Simulation summary

| Compound | Symmetry | Method | V/N [A^3/atom] | experimental value |
|---|---|---|---|---|
| Ca2NiIrO6 | P21/c | r²SCAN | 11.2 | - |
| Zr2O | P312 | r²SCAN | 16.0 | - |
| distorted-rutile NbO2 | I41/a | r²SCAN | 11.8 | volume 11.72 Å³/atom (diffraction) |
| NbF4 | I4/mmm | r²SCAN+rVV10 | 13.1 | - |
| Zn3Li2Ge6O16 | P21 | r²SCAN | 10.2 | - |
| Sc4SbTe4 | C2/m | r²SCAN+rVV10 | 27.6 | - |
| VCu3Te3Se | R3m | r²SCAN | 24.7 | - |
| Ca2MgB2O6 | C2/m | HSE06 | 10.4 | - |